Calculated properties

Compound  Symmetry  Case  Functional  Remark  Result  experiment
NiZnInBi  P3m1, no. 156  +1.5% (0001) biaxial strain  PBEsol  -  calculated band gap 0.0 eV  -
ordered W<sub>0.75</sub>Mo<sub>0.25</sub>O<sub>3</sub>  Pmm2, no. 25  -2.4% strain applied along the [010] axis  PBE  doubtful  harmonic average of the effective mass of holes over crystal directions 1.663 m_0  -
GaBNP  P-6m2, no. 187  +0.5% (0001) biaxial strain  PBE+D3(BJ)  -  calculated smallest direct gap 0.851 eV  -
In2GaAl3N6  Cm  -  PET-OMat-S (machine-learned potential)  -  V/N 12 Å^3/atom  -
TaV<sub>3</sub>C<sub>4</sub>  Cmmm, no. 65  -  PBE  -  ΔE<sub>f</sub> -0.5 eV per atom  -
ScVCl<sub>6</sub>  P-31m, no. 162  -  r²SCAN  doubtful: it includes the strain energy of another functional's geometry  ΔE<sub>f</sub> -2.0 eV per atom  -
WZrS<sub>4</sub>  P-6m2, no. 187  -  MACE-MPA-0 (machine-learned potential)  doubtful: it includes the strain energy of another functional's geometry  ΔE<sub>f</sub> -1.0 eV per atom  -
ordered ZnS<sub>0.25</sub>Se<sub>0.25</sub>Te<sub>0.5</sub>  P3m1, no. 156  -  PET-OMAD-S (machine-learned potential)  -  V/N 24 Å^3/atom  -
NiAg<sub>2</sub>Cu<sub>4</sub>  I4mm, no. 107  pressure: 12 GPa  vdW-DF-cx  -  V/N 12 Å^3/atom  -
TiWO<sub>5</sub>  I4mm, no. 107  -  r²SCAN  doubtful  harmonic average of the effective mass of holes over crystal directions 1.474 m_0  -
MnCoPdNi  Pmm2, no. 25  -  PBEsol  -  density of states N(E) averaged over approximately E<sub>F</sub> ± 0.2 eV 0.863 states/eV per atom; ⟨v<sub>F</sub>⟩ 2.656 10⁵ m/s; spin polarization ratio near the Fermi energy -40.71 %; max. atomic spin moment m<sub>s</sub> 3.349 μ_B  -
Al<sub>7</sub>As<sub>4</sub>Sb<sub>3</sub>  R3m, no. 160  +1% (0001) biaxial strain  LDA  -  conduction-band effective mass 0.11 m_0  -
ordered In<sub>0.5</sub>Ga<sub>0.5</sub>S<sub>0.5</sub>Se<sub>0.5</sub>  Pm, no. 6  -  SevenNet-l3i5+D3(BJ) (machine-learned potential)  without LO-TO splitting  highest-frequency Γ mode without LO–TO splitting 302 cm⁻¹  -
Hf<sub>3</sub>TiCN<sub>3</sub>  I4mm, no. 107  -  PBE  -  density of states N(E) averaged over approximately E<sub>F</sub> ± 0.2 eV 0.306 states/eV per atom  -
Pb<sub>2</sub>SO<sub>5</sub>  C2/m, no. 12  -2% strain applied along the [010] axis  PBE  -  d<sub>max</sub> from Pb to its first coordination shell 2.800 Å; strain averaged over the two transverse directions 0.447 %  -
TaWSi<sub>4</sub>  Cmmm, no. 65  -1.5% strain applied along the [001] axis  PBEsol  -  d<sub>max</sub> from Si to its first coordination shell 2.675 Å; strain averaged over the two transverse directions 0.197 %  -
α-Li<sub>2</sub>O  -  -1.6% (111) biaxial strain  GW (G0W0@PBE)  -  calculated smallest direct gap 8.011 eV  -
wurtzite InAs  -  -  PBEsol  -  V/N 28 Å^3/atom  InAs (F-43m): volume 27.79 Å³/atom (diffraction)
ordered Al<sub>0.25</sub>Ga<sub>0.75</sub>BNP  P-6m2, no. 187  +2% (0001) biaxial strain  PET-OMat-S+D3(BJ) (machine-learned potential)  -  V/N 15 Å^3/atom  -
In2S  Pn-3m  -  PBEsol  -  density ρ 3.499 g/cm3; average nearest-neighbor distance 2.722 Å; a-axis length 6.286 Å; ⟨d⟩ from the In site to its 2 NNs 2.722 Å  In2S (phase not stated): density 5.87 g/cm³
ordered W<sub>0.5</sub>Mo<sub>0.5</sub>S<sub>1.25</sub>Se<sub>0.75</sub>  P3m1, no. 156  -  PBE+D3(BJ)  -  ΔE<sub>f</sub> -0.8 eV per atom  -
Sb<sub>2</sub>Te<sub>3</sub>  -  2D sheet  PBEsol+D3(BJ)  -  ionization potential 5.0 eV  -
YIn<sub>2</sub>AlN<sub>4</sub>  I4/mmm, no. 139  -  PBE  doubtful: it includes the strain energy of another functional's geometry  ΔE<sub>f</sub> -0.4 eV per atom  -
NbO2  C2/m  -1.2% biaxial strain in the (100) plane  r²SCAN  -  V/N 13 Å^3/atom  unstrained NbO2 (I41/a): volume 11.72 Å³/atom (diffraction)